Computed values

Calculations on ZnHgS2 (P-4m2) (+1.5% uniaxial strain along [100], other dimensions held) with hybrid DFT (HSE06) yield a theoretical smallest direct gap of 1.577 eV. Calculations on Cd4HgSe5 (P63mc) with DFT-PBEsol (remark: doubtful: the gap is so narrow that the bands may be crossed or inverted) yield a theoretical smallest direct gap of 0.076 eV. Calculations on ZrPCl (P3m1) with HSE06@PBE yield a theoretical smallest direct gap of 2.793 eV. With MS2, we obtain for CdZnSn2O6 (R3) (under biaxial strain of +1% in the (0001) plane) a theoretical smallest direct gap of 1.468 eV. With HSE06@PBE, we obtain for CdZn7S6Te2 (P3m1) (under biaxial strain of +0.5% in the (11-20) plane) a theoretical smallest direct gap of 0.914 eV. With HSE06@PBE, we obtain for K2TeO3 (P-3) (-3% biaxial strain in the (0001) plane) a theoretical smallest direct gap of 4.936 eV. Calculations on HgZnSTe (P3m1) with r²SCAN+D3(BJ) (remark: doubtful: the gap is so narrow that the bands may be crossed or inverted) yield a theoretical smallest direct gap of 0.079 eV. Calculations on 4H-SiC (ε_[1-100] = +1.6%, uniaxial) with PBE0@PBE yield a theoretical smallest direct gap of 5.002 eV. In experiments on unstrained SiC (3C, F-43m), the smallest direct gap is 6.0 eV (298 K). Calculations on RbYCdN2 (P222) (ε_biax = +2.4% in the (100) plane, all other strains zero) with vdW-DF yield a theoretical smallest direct gap of 0.321 eV. Calculations on ZrCoBi (F-43m) with GW (G0W0 from PBEsol) yield a theoretical smallest direct gap of 1.702 eV. Calculations on AlBN2 (P3m1) with GW (G0W0 from PBE) yield a theoretical smallest direct gap of 3.824 eV. Calculations on cubic Ba2BiTaO6 (Fm-3m) with DFT (LDA) yield a theoretical smallest direct gap of 2.543 eV. When Ba2BiTaO6 (R-3) is measured, the band gap is 3.2 eV (film, 40 nm, optical absorption). Calculations on cubic BaSnO3 (Pm-3m) with GW (G0W0 from PBEsol) yield a theoretical smallest direct gap of 1.925 eV. Experimentally, BaSnO3 (Pm-3m) has a smallest direct gap of 3.57 eV (cubic perovskite, single crystal, 300 K, STEM-EELS). Calculations on vacancy-ordered double perovskite Cs2PtCl6 (under biaxial strain of +1.5% in the (001) plane) with DFT-PBEsol yield a theoretical smallest direct gap of 1.963 eV. When unstrained Cs2PtCl6 (Fm-3m) is measured, the optical gap is 2.16 eV (powder). Calculations on MgGeNP (P3m1) with DFT-PBE yield a theoretical smallest direct gap of 1.790 eV. With DFT (r2SCAN), we obtain for HfTiS4 (Cmmm) (under biaxial strain of +4.5% in the (001) plane) a theoretical smallest direct gap of 0.231 eV. Calculations on Cd4S3Se (Amm2) (ε_[010] = -1.5%, uniaxial) with hybrid DFT (HSE06) yield a theoretical smallest direct gap of 1.815 eV. Calculations on zinc-blende SiGe (sheared by +2.25% between the [110] and [001] axes) with revPBE yield a theoretical smallest direct gap of 1.167 eV. With GW (G0W0 from PBEsol), we obtain for AlBNP (P3m1) (under biaxial strain of -2% in the (0001) plane) a theoretical smallest direct gap of 2.327 eV. With DFT-PBE, we obtain for InGaAl2N4 (I-42m) (sheared by +6.75% between the [100] and [001] axes) a theoretical smallest direct gap of 1.657 eV. Calculations on Al2PAs (R3m) (ε_[0001] = +0.5%, uniaxial) with HSE06@PBE yield a theoretical smallest direct gap of 2.995 eV. Calculations on ZrGeO4 (Cmmm) with GW (G0W0 from PBEsol) yield a theoretical smallest direct gap of 2.928 eV. With DFT-PBE, we obtain for InScO3 (C2/m) a theoretical smallest direct gap of 3.069 eV. Calculations on GeSi4C5 (Imm2) (lattice fixed to that of SnSi4C5) with DFT-PBE yield a theoretical smallest direct gap of 1.662 eV.